wurtzite cadmium sulphide in #186, (11-20) facet, 6.3-Å-thick slab by PBE => E_vac − E_CBM 4.1 eV; vs measured: CdS (P63mc): electron affinity 4.8 eV (single crystal, photoemission)
BaPtSi3 in #107, (100) facet, 8.8-Å-thick slab by r2SCAN => average DOS within approximately ±0.2 eV of the Fermi level 0.396 states/eV per atom
ordered Mg0.5Zn0.5O in #160, neutral vacant O site (next to 3 Mg and 1 Zn), 28-atom simulation cell, with respect to the elemental phases by PBE+D3(BJ) (remark: doubtful: it includes the strain energy of another functional's geometry) => defect formation energy 5.4 eV
lithium hydroxide (LiOH) in #129, sheet, number of layers: 1 by PBE+D3(BJ) => E_vac − E_CBM 1.2 eV